Computed values

According to GW (G0W0 from r²SCAN), Y2CoMnO6 (P21/c) has a theoretical smallest direct gap of 2.30 eV, a theoretical fundamental gap including spin–orbit effects of 1.95 eV, an absolute energy difference between the majority- and minority-spin VBMs of 0.63 eV, an energy separation between the spin-up and spin-down conduction band minima of 0.20 eV, a VBM quasiparticle weight Z of 0.63 and a Z factor at the conduction band edge of 0.69.
At the hybrid DFT (HSE06) level, EuAsO2I (P21/m) shows a theoretical smallest direct gap of 2.33 eV.
According to r²SCAN+U, TaCrCa2O6 (P21/m, #11) has a theoretical smallest direct gap of 2.86 eV and a theoretical fundamental gap including spin–orbit effects of 2.65 eV.
According to hybrid DFT (HSE06), C11H8Cl2N2O2 (P-1) has a theoretical smallest direct gap of 3.62 eV and a theoretical fundamental gap including spin–orbit effects of 3.53 eV.
According to hybrid DFT (HSE06), ZnCdMg2S4 (I-42m, #121) has a theoretical smallest direct gap of 3.46 eV and a theoretical fundamental gap including spin–orbit effects of 3.44 eV.
At the hybrid DFT (HSE06) level, Fe2Cr(PO4)3 (R-3c) shows a theoretical smallest direct gap of 4.05 eV.
At the r²SCAN+U+rVV10 level, Mn4Co2CaO12 (P1, #1) shows a theoretical smallest direct gap of 2.28 eV.
At the hybrid DFT (HSE06) level, PuTlSe2 (P63/mmc, #194) shows a theoretical smallest direct gap of 2.55 eV.
At the DFT (r2SCAN) level, RhCdRbF6 (Imma, #74) shows a theoretical smallest direct gap of 1.58 eV.
At the hybrid DFT (HSE06) level, NbNaTe2 (P63/mmc, #194) shows a theoretical smallest direct gap of 1.17 eV, a theoretical fundamental gap including spin–orbit effects of 0.77 eV and a theoretical lowest direct bandgap including spin-orbit interaction of 1.02 eV.
According to hybrid DFT (HSE06), AuRb2SbS4 (Pbcm, #57) has a theoretical smallest direct gap of 2.48 eV, a theoretical fundamental gap including spin–orbit effects of 2.37 eV and a theoretical lowest direct bandgap including spin-orbit interaction of 2.45 eV.
At the hybrid DFT (HSE06) level, FeAgNaCl4 (I212121, #24) shows a theoretical smallest direct gap of 3.52 eV.
At the hybrid DFT (HSE06) level, K4AuBrCl2 (P2/m) shows a theoretical smallest direct gap of 3.73 eV, a theoretical fundamental gap including spin–orbit effects of 3.65 eV and a theoretical lowest direct bandgap including spin-orbit interaction of 3.65 eV.
According to r²SCAN+rVV10, Ba2GeTe3 (C2/c, #15) has a theoretical smallest direct gap of 2.01 eV and a theoretical fundamental gap including spin–orbit effects of 1.82 eV.
At the hybrid DFT (HSE06) level, C16H24CoN6O12 (P-1) shows a theoretical smallest direct gap of 3.89 eV.
At the r²SCAN+U level, Ni2CrO2(BO3) (Pbam) shows a theoretical smallest direct gap of 3.22 eV.
According to hybrid DFT (HSE06), RhCoAcO6 (P312, #149) has a theoretical smallest direct gap of 1.06 eV.
According to hybrid DFT (HSE06), TlMnPuBr6 (P-31c) has a theoretical smallest direct gap of 3.31 eV.
According to hybrid DFT (HSE06), ZnMgO2 (P3m1, #156) has a theoretical smallest direct gap of 3.59 eV and a theoretical fundamental gap including spin–orbit effects of 3.58 eV. In the lab, Mg0.5Zn0.5O (alloy) shows a band gap of 4.5 eV (film). In the lab, ZnMgO2 (alloy, P63mc) shows a band gap of 4.5 eV (film).
According to hybrid DFT (HSE06), Pa2Cs2S5 (Cmce, #64) has a theoretical smallest direct gap of 0.73 eV.
According to hybrid DFT (HSE06), K3ThU2O9 (P3m1) has a theoretical smallest direct gap of 2.84 eV.
According to hybrid DFT (HSE06), MgCoCr4O8 (I-4m2) has a theoretical smallest direct gap of 4.47 eV.
At the r²SCAN+rVV10 level, Ag5AsSe4 (P1) shows a theoretical smallest direct gap of 1.07 eV.
At the hybrid DFT (HSE06) level, C13H18N4S (P-1, #2) shows a theoretical smallest direct gap of 4.71 eV and a theoretical fundamental gap including spin–orbit effects of 4.70 eV.